formula, symmetry, system, measured, method, remark, result
Ag2CuAl2, No. 139, at the lattice parameters of Co2CuAl2, -, PBEsol, -, "Drude plasma energy (mean over directions) 7.037 eV; Drude plasma energy (in the basal plane) 7.246 eV; Drude plasma energy (along c) 6.599 eV; resistivity times mean free path, ρλ (mean over directions) 10.97 10⁻¹⁶ Ω m²; resistivity times mean free path, ρλ (in the basal plane) 10.33 10⁻¹⁶ Ω m²; resistivity times mean free path, ρλ (along c) 12.52 10⁻¹⁶ Ω m²"
RuAl, No. 221, at the lattice parameters of NiAl, "unstrained RuAl (Pm-3m): Poisson's ratio 0.28 (polycrystal, experimental column of Table 8)", PBEsol, -, "Drude plasma energy (mean over directions) 8.667 eV; resistivity times mean free path, ρλ (mean over directions) 5.161 10⁻¹⁶ Ω m²; Poisson's ratio (Hill average) 0.299; longitudinal speed of sound in a polycrystal 7.997 km/s; transverse speed of sound in a polycrystal 4.280 km/s; elastic Debye temperature 626.6 K"
NbAlC2, P3m1, -, -, PBE, doubtful, "Drude plasma energy (mean over directions) 2.304 eV; resistivity times mean free path, ρλ (along c) 49.45 10⁻¹⁶ Ω m²"
In3N2P, No. 156, -, -, PBEsol, doubtful, "Drude plasma energy (mean over directions) 1.807 eV; Drude plasma energy (along c) 1.291 eV; resistivity times mean free path, ρλ (along c) 123.8 10⁻¹⁶ Ω m²"
VNb2CN2, No. 5, -, -, PBEsol, doubtful, Drude plasma energy (mean over directions) 3.729 eV
TiGa2, P6/mmm, -, -, PBE, doubtful, Drude plasma energy (mean over directions) 4.026 eV
BaGa2H2, No. 164, -, -, PBEsol, doubtful, "Drude plasma energy (mean over directions) 1.546 eV; Drude plasma energy (in the basal plane) 1.626 eV; Drude plasma energy (along c) 1.371 eV; resistivity times mean free path, ρλ (mean over directions) 121.3 10⁻¹⁶ Ω m²; resistivity times mean free path, ρλ (in the basal plane) 111.7 10⁻¹⁶ Ω m²; resistivity times mean free path, ρλ (along c) 146.9 10⁻¹⁶ Ω m²"
LuIn3, No. 221, -, "Debye temperature 151 K (single crystal, Grüneisen-Bloch fit to resistivity)", PBE, -, "Drude plasma energy (mean over directions) 6.494 eV; resistivity times mean free path, ρλ (mean over directions) 11.15 10⁻¹⁶ Ω m²; Poisson's ratio (Hill average) 0.310; longitudinal speed of sound in a polycrystal 3.130 km/s; transverse speed of sound in a polycrystal 1.641 km/s; elastic Debye temperature 188.1 K"